We ran SCAN on a 2D sheet of monoclinic NbSnS4 [#10] (thickness of 2 layers) and found that its mean density of states in a window of roughly ±0.2 eV centred on E_F is 0.416 states/eV per atom.
When monoclinic AgBi2S3Br [#11] is calculated with rSCAN, the harmonic mean of the directional hole effective masses is 0.559 m_0.
When the neutral iron vacancy in orthorhombic FeOF [#31] (calculated in a cell of 24 atoms) is calculated with revPBE, the total spin magnetic moment of the cell is 2 μB and the maximum site-projected spin moment is 3.508 μB.
When a 2D sheet of rhombohedral GeSb2SeTe3 [#160] (1L nanosheet) is calculated with vdW-DF-cx (remark: doubtful), the EA is 5.21 eV.
We ran PBEsol+D3 on the neutral bismuth vacancy (site 2 of 3) in alpha-Bi2SeO5 (calculated in a cell of 32 atoms) and found that its total spin magnetic moment of the cell is 1 μB and its maximum site-projected spin moment is 0.606 μB.
When the (100) tetragonal Sr2ZrSnO6 surface [#127] (thickness t = 5.8 Å) is calculated with rev-vdW-DF2, the EA is 3.08 eV.
When the neutral selenium vacancy in hexagonal ordered W0.5Mo0.5SeTe [#187] (24-site supercell, all Δμ = 0 relative to the elemental phases) is calculated with r2SCAN+rVV10 (remark: doubtful: it includes the strain energy of another functional's geometry), the formation energy E_f is 4.08 eV.
When Si6ON7 [Pm] (far pair) is calculated with PBEsol, the lattice parameter a is 7.530 Å, the unit-cell parameter b is 5.753 Å, the lattice parameter c is 7.627 Å and the closest separation of the O atom pair is 4.701 Å.
When a film with its surfaces parallel to the (101) planes of SrNi2As2 (around 8 Å in thickness, indices relative to the ordered structure's axes, outermost As exchanged for Sb) is calculated with PBEsol, the mean density of states in a window of roughly ±0.2 eV centred on E_F is 0.751 states/eV per atom.
Experimentally, bulk HfO2 (phase not stated) has a band gap of 5.8 eV (approximate value). When the (001) rutile HfO2 surface (thickness t = 14.6 Å) is calculated with HSE06@PBE, the theoretical E_gap is 5.20 eV.
When O substituting for N (site 4 of 4) in WMoN2 [P3m1] (25% O) is calculated with WC, the mean density of states in a window of roughly ±0.4 eV centred on E_F is 0.502 states/eV per atom.
We ran PBE+D3(BJ) on a sheet of ZrSnSSe3 [Cm] (2 layers) (remark: doubtful) and found that its VBM depth below vacuum is 5.95 eV.
Measurements on bulk Si (4-layer polytype, P63/mmc) find a band gap of 1.2 eV (optical transmission). We ran LDA on the (11-20) hexagonal diamond Si surface [#194] (H-terminated 7.6 Å slab) and found that its theoretical E_gap is 1.56 eV.
When a film with its surfaces parallel to the (0001) planes of Pb (~12 Å thick, outermost Pb replaced by In) is calculated with PBEsol, the theoretical E_gap is 0.00 eV.
When the (10-10) trigonal MnNbAs2 surface [#164] (thickness t = 6.2 Å) is calculated with PBEsol (remark: doubtful: it includes the strain energy of another functional's geometry), the E_surf is 1.30 J/m2.
When the (11-20) trigonal NiCuAl3 surface [#156] (thickness t = 4.1 Å) is calculated with EAM (force field), the E_surf is 1.14 J/m2.